rock-salt BP by WC => density of states within about 0.2 eV of the Fermi level 0.375 states/eV per atom, mean Fermi velocity 10.94 10⁵ m/s, energy relative to the zinc blende structure 1013 meV/atom
CuInSn in I4mm, no. 107 by WC => density of states within about 0.2 eV of the Fermi level 0.419 states/eV per atom, mean Fermi velocity 10.73 10⁵ m/s
RuAg in Cmmm, at 9 GPa by AM05 => density of states within about 0.2 eV of the Fermi level 1.392 states/eV per atom, mean Fermi velocity 3.549 10⁵ m/s, largest spin moment on one atom 0.000 μB
IrNiGeSi in Pmc2_1, no. 26, -1.5% [010] uniaxial strain by r2SCAN => density of states within about 0.2 eV of the Fermi level 0.300 states/eV per atom
TiNbCu4 in Amm2, no. 38 by PBEsol => density of states within about 0.2 eV of the Fermi level 0.636 states/eV per atom
Cu3GaN in Pm-3m, no. 221, external pressure of 2.5 GPa by r2SCAN => density of states within about 0.2 eV of the Fermi level 0.360 states/eV per atom
Si7C in Amm2, no. 38 by LDA => density of states within about 0.2 eV of the Fermi level 0.088 states/eV per atom
Bi2RuFeO6 in R3, no. 146, +1.5% [0001] uniaxial strain by r2SCAN => density of states within about 0.2 eV of the Fermi level 0.502 states/eV per atom, spin polarisation near the Fermi level 61.71 %, largest spin moment on one atom 3.963 μB
Cu2SnPd in P-6m2, no. 187, in the Cu2SnBi lattice by PBE => density of states within about 0.2 eV of the Fermi level 0.504 states/eV per atom, Drude plasma energy (mean over directions) 5.992 eV, Drude plasma energy (in the basal plane) 6.095 eV, Drude plasma energy (along c) 5.781 eV, resistivity times mean free path, ρλ (mean over directions) 10.49 10⁻¹⁶ Ω m², resistivity times mean free path, ρλ (in the basal plane) 10.04 10⁻¹⁶ Ω m²
Ba2FeWO6 double perovskite in Fm-3m, no. 225, ε_biax = -1% in the (001) plane by PBE => density of states within about 0.2 eV of the Fermi level 0.222 states/eV per atom, spin polarisation near the Fermi level -100 %, largest spin moment on one atom 3.705 μB [experiment: unstrained Ba2FeWO6 (I4/m): ordered moment 3.49 μB (for Fe, 10 K, neutron powder diffraction)]
TiCoCuNi in P4mm, no. 99, in the TiCoCuAl lattice by LDA => density of states within about 0.2 eV of the Fermi level 1.350 states/eV per atom, spin polarisation near the Fermi level -34.85 %, largest spin moment on one atom 0.952 μB
cubic ReO3 in Pm-3m, no. 221, external pressure of 10 GPa by AM05 (remark: doubtful) => density of states within about 0.2 eV of the Fermi level 0.208 states/eV per atom
SnSiGe2 in P3m1, no. 156, ε_biax = +1% in the (0001) plane by rSCAN => density of states within about 0.2 eV of the Fermi level 0.046 states/eV per atom
PbSi3C2Ge2 in Cmm2, at 5 GPa by GFN1-xTB (tight binding) => density of states within about 0.2 eV of the Fermi level 0.256 states/eV per atom
RbMnTe2 in I-4m2, no. 119, (100)-plane biaxial strain: +3%, cell clamped out of plane by PBEsol => density of states within about 0.2 eV of the Fermi level 0.437 states/eV per atom, mean Fermi velocity 3.513 10⁵ m/s, spin polarisation near the Fermi level 99.96 %, largest spin moment on one atom 4.042 μB
SbGaNAs in R3m, no. 160 by LAK => density of states within about 0.2 eV of the Fermi level 0.389 states/eV per atom, mean Fermi velocity 5.734 10⁵ m/s
Ag5InSnSb in Pmm2, no. 25, (001)-plane biaxial strain: +3%, cell clamped out of plane by PBE => density of states within about 0.2 eV of the Fermi level 0.311 states/eV per atom
AuCuSn2 in P-3m1, +3% uniaxial strain along [0001], other dimensions held by LAK => density of states within about 0.2 eV of the Fermi level 0.307 states/eV per atom, mean Fermi velocity 11.80 10⁵ m/s
cubic perovskite SrNbO3 by PBE (remark: doubtful) => density of states within about 0.2 eV of the Fermi level 0.252 states/eV per atom
PbGeS2Se2, freestanding sheet by LDA => density of states within about 0.2 eV of the Fermi level 0.238 states/eV per atom
MoReS4, sheet by PBEsol => density of states within about 0.2 eV of the Fermi level 0.563 states/eV per atom
rock-salt GeC by GFN1-xTB (tight binding) => density of states within about 0.2 eV of the Fermi level 0.469 states/eV per atom, mean Fermi velocity 5.410 10⁵ m/s, shear modulus (Hill average) 106.6 GPa, Young's modulus (Hill average) 262.8 GPa, elastic constant C11 291.3 GPa, elastic constant C12 100.6 GPa
MoRu in P-6m2, -0.8% biaxial strain in the (0001) plane by PBEsol => density of states within about 0.2 eV of the Fermi level 0.852 states/eV per atom, mean Fermi velocity 5.339 10⁵ m/s, energy relative to the unstrained cell 3.692 meV/atom, mean in-plane stress, positive in tension -5.298 GPa
WPI, freestanding sheet, under an in-plane biaxial strain of +1.5% by PBE (remark: doubtful) => density of states within about 0.2 eV of the Fermi level 0.457 states/eV per atom
LaPd2Ge3 in P6/mmm by PBE => density of states within about 0.2 eV of the Fermi level 0.417 states/eV per atom
Pd2Si in P6_3/mmc, no. 194 by LDA => density of states within about 0.2 eV of the Fermi level 0.473 states/eV per atom
InAuPdSb in F-43m, no. 216 by r2SCAN => density of states within about 0.2 eV of the Fermi level 0.704 states/eV per atom, mean Fermi velocity 5.542 10⁵ m/s
PbGeSe2 in P-6m2, no. 187 by rVV10 => density of states within about 0.2 eV of the Fermi level 0.181 states/eV per atom
TiCoAl2 in Fm-3m, no. 225, in the FeCoAl2 lattice by PBE => density of states within about 0.2 eV of the Fermi level 0.972 states/eV per atom, mean Fermi velocity 1.793 10⁵ m/s, spin polarisation near the Fermi level 82.22 %, elastic constant C11 210.6 GPa, elastic constant C12 275.2 GPa, elastic constant C44 89.08 GPa
VMoS4 in P-6m2, no. 187 by PBE => density of states within about 0.2 eV of the Fermi level 0.291 states/eV per atom, spin polarisation near the Fermi level -38.21 %, largest spin moment on one atom 0.869 μB
Co5Cu in P-62m, no. 189, +3.6% [1-100] uniaxial strain by LDA => density of states within about 0.2 eV of the Fermi level 0.854 states/eV per atom, spin polarisation near the Fermi level -60.72 %, largest spin moment on one atom 1.548 μB
Cu2AuIn in F-43m, no. 216, external pressure of 16 GPa by PBE => density of states within about 0.2 eV of the Fermi level 0.246 states/eV per atom, mean Fermi velocity 13.28 10⁵ m/s